DFT results

formula; space group; case; experiment; functional; remark; result
orthorhombic Pb2Si; Imm2, orthorhombic; -; -; LDA; -; electronic DOS in a window of about ±0.2 eV centered on the Fermi energy 0.203 states/eV per atom
cubic zinc sulfide; -; (001)-plane biaxial strain: -2.4%; -; PBEsol; -; "strain energy 7.144 meV/atom; half-trace of the in-plane stress tensor (compression negative) -2.410 GPa"
tetragonal Pb2TiSnO6; P4mm, tetragonal; -1% [110] uniaxial strain; -; PBEsol0; -; theoretical band gap Eg 2.96 eV
rhombohedral CdHgSeTe; R3m, rhombohedral; -; -; MACE-MPA-0 (machine-learned potential); -; volume per atom 33.6 Å³ per atom
orthorhombic ZrVTi2Si4; Cmmm, orthorhombic; -; -; PET-OMat-S (machine-learned potential); -; volume per atom 15.2 Å³ per atom
monoclinic Rb6Fe2O5; Cm, monoclinic; -; -; PBE+U; -; net magnetization 0.00 μB per atom
rhombohedral Ni4Sb3S5; R3, rhombohedral; -; -; LDA; doubtful: it includes the strain energy of another functional's geometry; enthalpy of formation -0.42 eV atom⁻¹
NiAs-type titanium arsenide; -; (0001)-plane biaxial strain: +1.6%; -; PBEsol; -; strain perpendicular to the (0001) plane -1.526 %
trigonal ordered HfS0.5Se1.5; P-3m1, trigonal; ordered, space group P-3m1, 25% unlike pairs; -; LDA; doubtful: the gap is so narrow that the bands may be inverted; hole effective mass mh* harmonically averaged over directions 0.245 m0
rhombohedral ordered RuGe0.125Si0.875; R3, rhombohedral; -; -; MACE-MPA-0 (machine-learned potential); -; lowest zone-centre optic mode frequency (negative when imaginary) 118.7 cm⁻¹
cubic calcium disilicide; P4132, cubic; -; CaSi2 (layered Zintl phase, R-3m): highest zone-centre phonon = 415 cm⁻¹ (powder, Raman spectroscopy); PET-OMat-S (machine-learned potential); without LO-TO splitting; top zone-centre optical mode 439 cm⁻¹
tetragonal ZrGa3; I4/mmm, tetragonal; -; volume = 17.21 Å³/atom (diffraction); PBE; -; volume per atom 17.6 Å³ per atom